{"formula": "Hf2ZrTiO8", "sg": "P2", "xc": "PBEsol", "volume [A^3/atom]": 13.3}
{"formula": "TiS2 (titanium disulfide)", "sg": "No. 225", "xc": "GFN1-xTB (tight binding)", "volume [A^3/atom]": 17.1, "measured": "TiS2 (C2/m): volume = 39.12 Å³/atom (diffraction)"}
{"formula": "Pb2CGe", "sg": "No. 6", "xc": "PBEsol", "volume [A^3/atom]": 21.7}
{"formula": "MoRh", "sg": "R-3m", "xc": "PBE", "volume [A^3/atom]": 14.9}
{"formula": "Ge2C", "sg": "No. 156", "xc": "PBE", "volume [A^3/atom]": 15.4}
{"formula": "InScO3", "sg": "No. 12", "case": "(010) biaxial strain, ε = +1%", "xc": "PBE", "volume [A^3/atom]": 13.2}
{"formula": "NaLiI6O16", "sg": "P-4", "case": "-1.6% biaxial strain in the (100) plane", "xc": "PET-OMat-S (machine-learned potential)", "remark": "doubtful: the cells may differ in a second way, such as a distortion that only some of them made, so their differences needn't come from the stated change", "volume [A^3/atom]": 16.2}
{"formula": "Mo3ReS6Se2", "sg": "No. 156", "case": "(0001) biaxial strain, ε = +1.5%", "xc": "GFN1-xTB (tight binding)", "remark": "doubtful: it relaxed to a cell whose proportions differ from the given one's by over 8%", "volume [A^3/atom]": 18.7}
{"formula": "FePd (iron palladium)", "sg": "No. 194", "case": "(0001) biaxial strain, ε = +1%", "xc": "PBEsol", "volume [A^3/atom]": 13.4}
{"formula": "alpha-iron", "xc": "PBE", "volume [A^3/atom]": 11.5, "measured": "volume = 11.64 Å³/atom (10 K, diffraction)"}
{"formula": "vacancy-ordered double perovskite cesium hexachlorostannate", "xc": "PBE", "volume [A^3/atom]": 34.4, "measured": "volume = 30.78 Å³/atom (diffraction)"}
{"formula": "CeLaFe2Ge2", "sg": "No. 99", "xc": "PET-OMat-S (machine-learned potential)", "volume [A^3/atom]": 20.1}
{"formula": "Al2PAs", "sg": "No. 160", "case": "(0001) biaxial strain, ε = +1.2%", "xc": "PBE", "volume [A^3/atom]": 22.7}
{"formula": "Ti2SiGe", "sg": "No. 51", "case": "(010) biaxial strain, ε = -1%", "xc": "SCAN", "volume [A^3/atom]": 17.1}
{"formula": "Ni2NBr", "sg": "No. 156", "case": "at p = 10 GPa", "xc": "revPBE", "volume [A^3/atom]": 13.7}
{"formula": "CsKAgAuCl6", "sg": "No. 216", "xc": "PBE", "volume [A^3/atom]": 27.6}
{"formula": "Na2O (sodium oxide)", "sg": "No. 225", "case": "(110) biaxial strain, ε = +0.8%", "xc": "PBE", "volume [A^3/atom]": 15.0, "measured": "unstrained Na2O (Fm-3m): volume = 14.25 Å³/atom (diffraction)"}
{"formula": "Ta3AlC2", "sg": "P63/mmc", "case": "+2% uniaxial strain along [0001]", "xc": "PET-MAD-S 1.6 (machine-learned potential)", "volume [A^3/atom]": 13.2, "measured": "unstrained Ta3AlC2 (P63/mmc): volume = 13.32 Å³/atom (293 K, diffraction)"}
{"formula": "Sr2HfTiO6", "sg": "No. 87", "case": "(001) biaxial strain, ε = -1.5%", "xc": "CHGNet 0.3.0 (machine-learned potential)", "volume [A^3/atom]": 12.8}
{"formula": "CsGaF4", "sg": "No. 119", "xc": "LDA", "volume [A^3/atom]": 17.8}
{"formula": "Ru3Pt", "sg": "No. 221", "xc": "r²SCAN", "volume [A^3/atom]": 14.0}
{"formula": "Ti6VC2N5", "sg": "No. 160", "case": "(0001) biaxial strain, ε = +0.5%", "xc": "PET-OMat-S (machine-learned potential)", "volume [A^3/atom]": 9.7}
{"formula": "Al3GaO6", "sg": "No. 8", "xc": "PET-MAD-S 1.6 (machine-learned potential)", "volume [A^3/atom]": 9.7}
{"formula": "PbSc2B2Se7", "sg": "R32", "xc": "r²SCAN", "volume [A^3/atom]": 34.2}
{"formula": "SnGe", "sg": "No. 119", "case": "(110) biaxial strain, ε = +0.5%", "xc": "PBE", "volume [A^3/atom]": 23.9}
{"formula": "cubic perovskite lead metastannate", "xc": "MS2", "volume [A^3/atom]": 13.4, "measured": "PbSnO3 (Fd-3m): volume = 15.39 Å³/atom (diffraction)"}
{"formula": "TiMn2 Laves phase", "case": "(0001) biaxial strain, ε = -2.4%", "xc": "MACE-MPA-0 (machine-learned potential)", "volume [A^3/atom]": 12.4, "measured": "unstrained TiMn2 (P63/mmc): volume = 13.27 Å³/atom (diffraction)"}
{"formula": "Zr3TiNb2N6", "sg": "No. 6", "case": "ε_[100] = +3%, uniaxial", "xc": "PBE", "volume [A^3/atom]": 11.5}
{"formula": "InGaAl2N4", "sg": "No. 111", "xc": "r²SCAN", "volume [A^3/atom]": 11.8}
{"formula": "PbCdSeTe", "sg": "No. 38", "case": "at p = 2 GPa", "xc": "PBEsol", "volume [A^3/atom]": 27.4}
{"formula": "LaTaO4", "sg": "Cmc21", "xc": "PBEsol", "volume [A^3/atom]": 13.5, "measured": "volume = 13.63 Å³/atom (diffraction)"}
{"formula": "Ag2S", "sg": "Cmcm", "case": "started as Cmcm", "xc": "PBEsol", "volume [A^3/atom]": 19.4, "measured": "Ag2S (P21/c): volume = 18.93 Å³/atom (diffraction)"}